Calculated properties

Crystal & Symmetry & System & experiment & Functional & Remark & Result \\
\hline
MgHg$_{2}$Zn$_{2}$Te$_{5}$ & No. 119 & - & - & HSE06 & - & theoretical electronic band gap 1.12 eV \\
Hf$_{2}$Ti$_{3}$Al$_{2}$C$_{3}$ & No. 160 & B-on-C substitution (next to 6 Hf), 1 of 12 replaced & - & r2SCAN & - & substitution energy 1.66 eV \\
Mg$_{2}$GaHg$_{5}$Te$_{8}$ & No. 1 & near configuration & - & MS-PBEl & doubtful & net μ$_{spin}$ per cell 0.497 Bohr magnetons; maximum spin magnetic moment on a single atom 0.061 Bohr magnetons \\
MgInAlTe4 & I-4 & Hf substituting for In, 1 in 5 & - & PBEsol & - & net μ$_{spin}$ per cell 0.943 Bohr magnetons; maximum spin magnetic moment on a single atom 0.426 Bohr magnetons \\
(100) TiNiGe$_{2}$ surface & No. 129 & film thickness 3.7 Å & - & PBEsol & - & E$_{surf}$ 1.42 J/m² \\
(100) CoNi$_{2}$Al$_{4}$ surface & No. 12 & film thickness 13.1 Å & - & WC & doubtful: it includes the strain energy of another functional's geometry & E$_{surf}$ 1.78 J/m² \\
Ca2Fe2Ge2N & C2/m & (010) surface, 3.9 Å film & - & r2SCAN & - & E$_{surf}$ 1.44 J/m² \\
CsHF & No. 12 & neutral F vacancy, supercell size: 24 atoms, reference: pure elements & - & PBEsol & - & formation energy E$_{f}$ 5.84 eV \\
(110) Ba$_{2}$LaRhO$_{6}$ surface & No. 225 & film thickness 6.0 Å & - & PBEsol & - & E$_{surf}$ 0.97 J/m² \\
ScGeTe3 & - & Se substituting for Te (next to 3 Ge and 3 Sc) in a sheet, 1 in 12 & - & r²SCAN+SOC & - & density of electronic states g(E) within roughly 0.4 eV on either side of the Fermi level 0.400 states/eV per atom \\
W4Mo4Cr & Fmmm & - & - & PBEsol+DMFT & - & theoretical electronic band gap 0.00 eV \\
Cr3Si-type V$_{3}$Au & - & Fe-on-vanadium substitution, 1 of 24 replaced & - & LDA & doubtful & net μ$_{spin}$ per cell 1.106 Bohr magnetons \\
W$_{2}$Mo$_{5}$C$_{7}$ & No. 187 & Ta-on-Mo substitution (site 1 of 3), 20% Ta doping & - & HSE06 & - & density of electronic states g(E) within roughly 0.4 eV on either side of the Fermi level 0.203 states/eV per atom \\
CaTl$_{2}$HgF$_{6}$ & No. 1 & neutral F vacancy (site 5 of 6), 30-atom host supercell & - & HSE06 & - & theoretical largest energy gap near the Fermi level 1.764 eV; theoretical highest occupied to lowest unoccupied eigenvalue gap 1.058 eV; net μ$_{spin}$ per cell 1 Bohr magnetons; maximum spin magnetic moment on a single atom 0.273 Bohr magnetons \\
Ba$_{2}$HfTe$_{4}$ & No. 11 & vanadium-on-Hf substitution, 1 of 4 replaced & - & HSE06 & doubtful & theoretical largest energy gap near the Fermi level 1.511 eV \\
hexagonal K$_{3}$Bi & No. 194 & - & volume = 45.17 Å³/atom (diffraction) & PBEsol & - & volume per atom 44.1 Å³/atom \\
Ge$_{2}$As$_{2}$Te$_{5}$ & No. 164 & Sb-on-Ge substitution, 1 of 8 replaced & - & PET-OMat-S (machine-learned potential) & doubtful: it includes the strain energy of another functional's geometry & substitution energy 0.16 eV \\
Ga$_{8}$Te$_{2}$Se$_{5}$S & No. 1 & Bi-on-Te substitution (site 2 of 2), 1 of 4 replaced & - & r²SCAN+D3(BJ)-ATM & doubtful: it includes the strain energy of another functional's geometry & substitution energy 1.34 eV \\
FeAl$_{6}$Si$_{2}$ & No. 189 & Ga-on-Si substitution, 1 of 6 replaced & - & PET-OMAD-S (machine-learned potential) & - & substitution energy 0.08 eV \\
K2FeGeTe4 & I-42m & - & - & r²SCAN+rVV10 & - & maximum spin magnetic moment on a single atom 3.502 Bohr magnetons \\
ZnSn$_{4}$ & No. 15 & neutral Ar interstitial, supercell size: 30 atoms, chemical potential limit: Sn-rich & - & optPBE-vdW & doubtful: it includes the strain energy of another functional's geometry & formation energy E$_{f}$ 2.45 eV \\
(110) Co$_{3}$Pt$_{5}$ surface & No. 123 & film thickness 9.5 Å & - & MEAM (force field) & - & E$_{surf}$ 2.32 J/m² \\
GaAl4AsSb4 & R3m & (11-20) surface, 8.6 Å film & - & PBEsol+D3(BJ) & - & theoretical minimum direct band gap 1.175 eV \\
Cr2ZrS4 & C2/m & (001) surface, 16.2 Å film & - & HSE06 & - & work function φ 4.67 eV \\